Simulation summary

Formula	Symmetry	Case	Theory	Remark	Result	experiment
Ba$_2$AgO$_2$F	R$\bar{3}$m	-	mBJ	-	calculated minimum direct band gap 3.871 eV	-
HfNi$_2$P$_2$	P$\bar{3}$m1	-	DFT-r2SCAN	-	single-crystal elastic constant C44 75.28 GPa; Voigt-Reuss-Hill Poisson ratio ν$_{VRH}$ 0.318; v$_L$ (polycrystal) 5.705 km s⁻¹; polycrystalline shear wave velocity 2.949 km s⁻¹; θ$_D$ from elastic constants 407.4 K	-
ScCuSnS$_3$	Cmc2$_1$	-	DFT-PBEsol	-	K$_0$ 39 GPa	-
SrLa$_2$S$_2$F$_4$	I4/mmm	-0.5% biaxial strain in the (001) plane	DFT-PBEsol	-	V/N 17.5 Å³ per atom	-
MoAl$_4$	I4/m	-	DFT-PBEsol	-	V/N 15.1 Å³ per atom	-
ordered Cd$_{0.25}$Hg$_{0.25}$Zn$_{0.5}$S	P$\bar{4}$2m	-	PET-OMAD-S (machine-learned potential)	-	frequency of the lowest Γ-point optical mode (negative values denote imaginary frequencies) 41.92 cm⁻¹	-
Zn$_2$MgO$_3$	P$\bar{3}$m1	-	DFT-PBEsol	-	E$_f$ -1.84 eV/atom	-
CuIn	P$\bar{1}$	on the lattice of AuIn	DFT-HSE06	-	calculated bandgap energy 0.00 eV	-
NiP	Cmcm	-	MS2	doubtful: the average over energy may be far from the value at the Fermi level itself, and can even change the other way	average DOS within approximately ±0.2 eV of the Fermi level 0.383 states/eV per atom	-
InNbO$_4$	Cmmm	-	HSE06+BSE	-	binding energy of the lowest Q = 0 exciton 0.523 eV; RI at 589 nm (incl. excitons) 2.284	-
ordered GeS$_{0.25}$Se$_{0.5}$Te$_{0.25}$	R3m	-	DFT-PBEsol	doubtful: it relaxed to a cell whose proportions differ from the given one's by over 8%	V/N 22.2 Å³ per atom	-
PtAg$_3$	P6$_3$/mmc	-	LAK	doubtful: it includes the strain energy of another functional's geometry	E$_f$ 0.02 eV/atom	-
CdBr$_2$	P3m1	-	r²SCAN+D3(BJ)	-	calculated minimum direct band gap 3.527 eV	CdBr2 (R-3m): optical gap 4.96 eV (lowest exciton absorption band)
Dy$_2$O$_2$Se	P$\bar{3}$m1	-	MACE-MPA-0 (machine-learned potential)	-	E$_f$ -3.24 eV/atom	-
Pd$_4$Ge	Cmmm	-	r²SCAN+rVV10	-	average DOS within approximately ±0.2 eV of the Fermi level 0.391 states/eV per atom	-
ErAl$_2$	P6/mmm	-	DFT-HSE06	-	highest spin magnetic moment among all atomic sites 3.034 μ_B	ErAl2 (Fd-3m): ordered moment 8.3 μB (for Er, give or take 0.3, at a low temperature, by neutron diffraction, on a powder)